Compound	Space group	System	Theory	Remark	Result	observed
CuAgO2	Pmmm	-	r2SCAN+rVV10	-	density of states within about 0.2 eV of the Fermi energy 0.493 states/eV per atom; ⟨v_F⟩ 3.095 10⁵ m/s	-
SnCd4Se5	I4/mmm	-2% uniaxial strain along [110]	PBEsol	-	density of states within about 0.2 eV of the Fermi energy 0.183 states/eV per atom; strain-induced change in total energy 2.544 meV/atom; uniaxial stress (+ tensile, − compressive) -1.942 GPa	-
Cu5TiSb	P4/mmm	-	WC	-	density of states within about 0.2 eV of the Fermi energy 0.766 states/eV per atom	-
Zr2Y3N4	P-3m1	-	LDA (VWN)+SOC	-	density of states within about 0.2 eV of the Fermi energy 0.442 states/eV per atom	-
AlCdB4	Immm	on the lattice of MgAlB4	PBEsol	-	density of states within about 0.2 eV of the Fermi energy 0.131 states/eV per atom; directionally averaged bare plasma frequency 7.520 eV; orientationally averaged ρλ figure of merit 10.73 10⁻¹⁶ Ω m²	-
ordered Ga0.4Al0.6	R-3m	-	r2SCAN-L	-	density of states within about 0.2 eV of the Fermi energy 0.413 states/eV per atom	-
W2VN3	Cm	on the lattice of TaW2N3	PBEsol	-	density of states within about 0.2 eV of the Fermi energy 0.562 states/eV per atom; directionally averaged bare plasma frequency 5.916 eV; orientationally averaged ρλ figure of merit 7.094 10⁻¹⁶ Ω m²	-
Sc3MgO	Pm-3m	-	HSE06	-	density of states within about 0.2 eV of the Fermi energy 0.426 states/eV per atom; Hill shear modulus 70.33 GPa; VRH Young's modulus 167.7 GPa; C11 162.6 GPa; C12 55.05 GPa; C44 84.17 GPa	-
Sn2GaCd	P4/mmm	on the lattice of InGaSn2	r2SCAN	doubtful	density of states within about 0.2 eV of the Fermi energy 0.470 states/eV per atom; ⟨v_F⟩ 11.02 10⁵ m/s	-
Nb2Hf2CN3	P4mm	-	PBEsol	-	density of states within about 0.2 eV of the Fermi energy 0.325 states/eV per atom	-
Ir7Cu	Fm-3m	-	LDA	doubtful	density of states within about 0.2 eV of the Fermi energy 1.363 states/eV per atom	-
copper germanium sulfide	Imm2	-2.25% uniaxial strain along [010], other dimensions held	vdW-DF-cx	-	density of states within about 0.2 eV of the Fermi energy 0.091 states/eV per atom; strain-induced change in total energy 3.922 meV/atom; uniaxial stress (+ tensile, − compressive) -3.037 GPa	-
AlY3N	Pm-3m	+1.6% biaxial strain in the (111) plane	BLYP	-	density of states within about 0.2 eV of the Fermi energy 0.438 states/eV per atom; strain-induced change in total energy 6.254 meV/atom; avg. in-plane stress (+ = tension) 2.653 GPa	-
Pt2BaBAs	I4mm	-	r2SCAN+D3(BJ)	-	density of states within about 0.2 eV of the Fermi energy 0.534 states/eV per atom	-
Sr2Ni2Si5Ge	Amm2	at 2 GPa	vdW-DF-cx	-	density of states within about 0.2 eV of the Fermi energy 0.309 states/eV per atom	-
L12 Mn3Ge	Pm-3m	+1.2% uniaxial strain along [001]	HSE06	-	density of states within about 0.2 eV of the Fermi energy 0.575 states/eV per atom; spin polarization near the Fermi level -53.63 %; max. atomic spin moment m_s 4.336 μB	unstrained Mn3Ge (Pm-3m): ordered moment 0.87 μB (powder, for Mn, saturation magnetisation per Mn)